Simulation summary

Task: estimate the MACE-MPA-0+D3(BJ) (machine-learned potential) result for a freestanding sheet of Bi2Sb2SeS2Te3.
Answer: maximum zone-centre vibrational frequency of the computational cell 243.4 cm^-1 and alloy formation energy referenced to the corresponding Bi2Sb2Se3Te3 and Bi2Sb2S3Te3 sheets -3.496 meV atom⁻¹

Task: estimate the PET-OMat-S (machine-learned potential) result for the (11-20) face of hexagonal LiPd [P-6m2] (6.9 Å thick film).
Answer: surface formation energy 1.09 J m⁻²

Task: estimate the RPBE result for V substituting for Mo in ReMoO6 [P4mm] (1 in 4).
Answer: density of states N(E) averaged over approximately E_F ± 0.4 eV 0.158 states/eV per atom

Q: What does HSE06@PBE give for the (100) face of tetragonal ordered Si0.5Ge0.5C [P-4m2] (slab thickness 4.7 Å, H-passivated)?
A: The theoretical electronic band gap is 3.70 eV.

Task: estimate the rev-vdW-DF2 result for monoclinic ordered Sc0.6In0.4N [C2/m] (remark: doubtful).
Answer: hole conductivity effective mass (directional harmonic mean) 0.512 m0

Q: What does PBEsol give for a (100) film of K2Au3 (about 7 Å thick)?
A: The unit cell dimension a is 5.443 Å, the b-axis lattice constant is 9.980 Å, the average nearest-neighbor distance is 2.939 Å and the thickness excluding van der Waals radii is 5.471 Å.

Q: What does PBEsol give for the (11-20) surface of MgGeN2 [R-3m] (5.9 Å film)?
A: The surface formation energy is 2.02 J m⁻².

Task: estimate the PBEsol result for neutral Pt(Cu) in tetragonal PtCu2 [I4/mmm] (27-atom simulation cell, Pt-rich chemical potentials).
Answer: formation energy -0.10 eV

Q: What does r²SCAN give for S(N) in β-TaNO (on 1 of 8 sublattice sites)?
A: The theoretical width of the largest electronic gap close to E_F is 1.994 eV and the theoretical gap between the highest occupied and lowest unoccupied levels is 0.000 eV.
When undoped TaNO (P21/c) is measured, the band gap is 2.5 eV (approximate value).

Q: What does HSE06 give for monoclinic KAgO2 [P21/c]?
A: The theoretical electronic band gap is 2.03 eV.

Q: What does PBEsol give for Sr(Th) (14-fold site) in tetragonal Th3Al2 [P4/mbm] (on 1 of 18 sublattice sites) (remark: doubtful: the cell's symmetry or starting geometry may have kept it from a lower structure)?
A: The energy of substitution is 0.83 eV.

Q: What does PET-MAD-S 1.6 (machine-learned potential) give for neutral v(Ge) in orthorhombic WMoGe2Si2 [Cmmm] (36-atom host supercell, chemical potentials taken from the elemental phases)?
A: The formation energy is 0.93 eV.

Q: What does r2SCAN+D3(BJ)-ATM give for neutral P(i) in triclinic Ga10AlInP10As2 [P1] (24-atom host supercell, chemical potentials taken from the elemental phases) (remark: doubtful: it includes the strain energy of another functional's geometry)?
A: The formation energy is 2.98 eV.

Task: estimate the PBE result for the (100) face of orthorhombic TiPtGe2 [Pmn21] (5.5 Å thick film).
Answer: work function 4.44 eV

Task: estimate the PBEsol result for Ta(Zr) in hexagonal ZrTi2 [P-6m2] (on 1 of 12 sublattice sites).
Answer: energy of substitution 0.18 eV

Q: What does PBE give for rhombohedral KAgCu6O4 [R-3m]?
A: The electron band mass is 3.30 m0.

Q: What does PBEsol give for the (010) face of orthorhombic Zr2CSi [Pmc21] (15.1 Å thick film)?
A: The work function is 3.94 eV.

Task: estimate the rSCAN result for neutral v(Co) in trigonal CoAl2 [P-3m1] (27-atom simulation cell, Al-rich chemical potentials) (remark: doubtful: it includes the strain energy of another functional's geometry).
Answer: formation energy 1.05 eV

Q: What does PBE give for a neutral W-on-Hf antisite in HfTiW4 [F-43m] (24-atom cell)?
A: The average outward relaxation of the first-neighbor shell around the defect is -0.013 Å and the maximum change in position of a host atom is 0.019 Å.

Q: What does PET-OMAD-S (machine-learned potential) give for monoclinic TaNb2P3 [Cc]?
A: The shear modulus (VRH average) is 98.47 GPa and the polycrystalline Young's modulus (Hill) is 250.9 GPa.

Q: What does PBE give for monoclinic Mg2GeSiN4 [P21]?
A: The volume is 11.4 Å^3/atom.

Q: What does r2SCAN+rVV10 give for cubic TiTaRu2 [Fm-3m] (remark: doubtful)?
A: The density of states N(E) averaged over approximately E_F ± 0.2 eV is 0.781 states/eV per atom.

Q: What does PBEsol give for the (001) face of B1 TaC (8.9 Å thick film)?
A: The density of states N(E) averaged over approximately E_F ± 0.2 eV is 0.329 states/eV per atom.

Q: What does PBEsol give for the (11-20) surface of Nb2SC MAX phase [P63/mmc] (8.2 Å film)?
A: The density of states N(E) averaged over approximately E_F ± 0.2 eV is 0.535 states/eV per atom.

Q: What does HSE06@PBE give for the (110) face of cubic LiZnN [F-43m] (8.7 Å thick film)?
A: The theoretical electronic band gap is 1.47 eV.
In the lab, bulk LiZnN (F-43m) shows a band gap of 1.98 eV (photoacoustic spectroscopy).

Q: What does PBEsol give for filled skutterudite LaFe4Sb12 (remark: doubtful)?
A: The density of states N(E) averaged over approximately E_F ± 0.4 eV is 0.357 states/eV per atom and the spin polarization near E_F is -33.08 %.

Task: estimate the r²SCAN result for the (11-20) face of trigonal ordered In0.5Ga0.5As [P3m1] (10.3 Å thick film).
Answer: surface formation energy 0.50 J m⁻²

Task: estimate the PBE+SOC result for the (100) face of matlockite (PbFCl) (6.1 Å thick film).
Answer: surface formation energy 0.27 J m⁻²

Q: What does PET-OMAD-S+D3(BJ) (machine-learned potential) give for a freestanding sheet of rhombohedral MoSeTe [R3m] (4L)?
A: The cleavage energy is 1.03 J m⁻².

Q: What does PBE give for C(N) (site 4 of 5) in monoclinic Sc2In2GaN5 [Cm] (on 1 of 15 sublattice sites)?
A: The net spin magnetization integrated over the cell is 0.962 μB and the maximum local spin moment is 0.139 μB.

Task: estimate the LDA result for HfSi2N4 [R3m] (remark: doubtful: it includes the strain energy of another functional's geometry).
Answer: formation energy from the elements -1.54 eV per atom

Q: What does PBE+D3 give for the (010) face of orthorhombic MgCd2Zn2Te5 [Imm2] (4.5 Å thick film)?
A: The E_vac − E_VBM is 5.33 eV.